Simulation summary

When Cu3Ti-type Cu3Sn is calculated with r2SCAN, the rigidity modulus is 45 GPa and the elastic modulus is 121 GPa. In experiments on it, the shear modulus is 46.7 GPa (ultrasonic pulse-echo) and the Young's modulus is 108.3 GPa (293 K, static compression test).
We ran r2SCAN on intermetallic BaAgBi (space group P-6m2, hexagonal) and found that its rigidity modulus is 22 GPa and its elastic modulus is 55 GPa.
We ran r2SCAN on the sodium magnesium vanadium oxide NaMgVO4 (space group R-3, rhombohedral) and found that its rigidity modulus is 34.4 GPa and its elastic modulus is 89 GPa.
When intermetallic EuPtCd (space group Pnma, orthorhombic) is calculated with r2SCAN, the rigidity modulus is 28 GPa and the elastic modulus is 74 GPa.
When YCo4B4 (space group P42/nmc) is calculated with r2SCAN, the rigidity modulus is 113.4 GPa and the elastic modulus is 293 GPa.
We ran r2SCAN on TiNi (space group P31m) and found that its rigidity modulus is 40 GPa and its elastic modulus is 110 GPa. When TiNi (austenite, Pm-3m) is measured, the Young's modulus is 83 GPa. When TiNi (phase not stated) is measured, the shear modulus is 27 GPa (parent (austenite) phase).
We ran r2SCAN on Mg3TeO6 (magnesium orthotellurate) (space group R3, rhombohedral) and found that its rigidity modulus is 88 GPa and its elastic modulus is 220 GPa.
When CuCrSe2 (copper chromium diselenide) (space group R3m, rhombohedral) is calculated with r2SCAN, the rigidity modulus is 37 GPa and the elastic modulus is 96 GPa.
When intermetallic BaSn (space group Cmcm, orthorhombic) is calculated with r2SCAN, the rigidity modulus is 18 GPa and the elastic modulus is 45 GPa.
We ran r2SCAN+U on CaNiSi2O6 (space group C2/c, monoclinic) and found that its rigidity modulus is 69.6 GPa and its elastic modulus is 176 GPa.
When intermetallic La3Pd4Zn4 (space group Immm, orthorhombic) is calculated with r2SCAN, the rigidity modulus is 19 GPa and the elastic modulus is 52 GPa.
When the rubidium manganese oxide RbMn3O6 (space group Cmcm, orthorhombic) is calculated with r2SCAN+rVV10, the rigidity modulus is 29 GPa and the elastic modulus is 77 GPa.
We ran r2SCAN on NiGeSe (space group Pca21) and found that its rigidity modulus is 72.5 GPa and its elastic modulus is 179 GPa.
When the rubidium potassium molybdenum arsenide RbK2Mo3As3 (space group P2_1/m, monoclinic) is calculated with r2SCAN, the rigidity modulus is 12 GPa and the elastic modulus is 31 GPa.
We ran r2SCAN on orthorhombic iron tetraboride and found that its rigidity modulus is 206 GPa and its elastic modulus is 497 GPa.
When intermetallic CaPdGa2 (space group Cmcm, orthorhombic) is calculated with r2SCAN, the rigidity modulus is 29 GPa and the elastic modulus is 77 GPa.
We ran r2SCAN+rVV10 on the thallium lutetium copper sulfide TlLu2CuS4 (space group R3m, rhombohedral) and found that its rigidity modulus is 35 GPa and its elastic modulus is 89 GPa.
We ran PBE on the chromium manganese carbide Cr3Mn4C3 (space group P6_3mc, hexagonal) (no spin) and found that its rigidity modulus is 125 GPa and its elastic modulus is 331 GPa.
We ran r2SCAN on intermetallic CoBe5 (space group F-43m, cubic) and found that its rigidity modulus is 145 GPa and its elastic modulus is 332 GPa.
We ran r2SCAN+rVV10 on the potassium sodium vanadium nitride KNaV2N4 (space group Pmma, orthorhombic) and found that its rigidity modulus is 41 GPa and its elastic modulus is 107 GPa.
When LuSi (lutetium monosilicide) (space group Cmcm, orthorhombic) is calculated with r2SCAN, the rigidity modulus is 74 GPa and the elastic modulus is 180 GPa.
We ran r2SCAN on Eu2H3Cl (space group P-3m1, trigonal) and found that its rigidity modulus is 28.1 GPa and its elastic modulus is 70 GPa.
We ran r2SCAN+rVV10 on HfGeF8 (space group Cccm) and found that its rigidity modulus is 27 GPa and its elastic modulus is 67 GPa.
We ran PBE on Na4O(O2) (space group C2/m, monoclinic) and found that its rigidity modulus is 24.4 GPa and its elastic modulus is 62 GPa.